Computed values

Ti3Co3Ge2Si (space group P-62m), As substitutional on Ge (As_Ge), 16.7% As; DFT-PBEsol; N(E) within ~0.4 eV of EF: 0.794 states/eV per atom
Cu2O (space group Pn-3m), (111) surface, 9.8 Å film; DFT-PBEsol; E_surf: 0.91 J m⁻²
tetragonal strontium nickel molybdate; DFT-r2SCAN; cell parameter a: 5.539 angstrom; unit-cell parameter c: 7.923 angstrom; vs expt.: a = 5.547, c = 7.897 Å (295 K, neutron powder diffraction)
Li4Rh2ZnPb (space group R3m), neutral Zn on the Li site (Zn_Li) (site 4 of 4), 32-atom cell; DFT-PBEsol; N(E) within ~0.4 eV of EF: 0.356 states/eV per atom
CrOCl (chromium(III) oxide chloride) (space group Pmmn); vdW-DF-C09; conduction-band effective mass: 1.18 m0
MgZnSe2(11-20) surface (space group P3m1), 6.1 Å film; DFT (LDA) (remark: doubtful: it includes the strain energy of another functional's geometry); E_surf: 0.56 J m⁻²
InGaAsBi(11-20) surface (space group R3m), 11.0 Å film; DFT-PBEsol; ionization potential (IP): 4.40 eV
TiVO4(100) surface (space group P-421m), 4.6 Å film; DFT-PBEsol; N(E) within ~0.2 eV of EF: 0.377 states/eV per atom; electron spin polarization in an energy window around EF: 92.99 %; maximum atom-resolved spin moment: 0.636 Bohr magnetons
NiCu2 (space group Fm-3m); r2SCAN+rVV10; formation enthalpy: 0.52 eV per atom
Cd2PCl(11-20) surface (space group P3m1), 4.3 Å film; DFT-r2SCAN; ⟨dNN⟩: 2.469 angstrom; vertical distance between the film's topmost and bottommost nuclei: 3.136 angstrom; separation of the closest pair of atoms: 2.423 angstrom
TaTiC2(110) surface (space group P4/mmm), 8.8 Å film; DFT-PBEsol; vacuum work function: 3.89 eV
Sn2S3Se (space group P3m1), under +1% of biaxial strain in the (0001) plane; PBE+D3(BJ); cell parameter a: 3.746 angstrom; unit-cell parameter c: 11.65 angstrom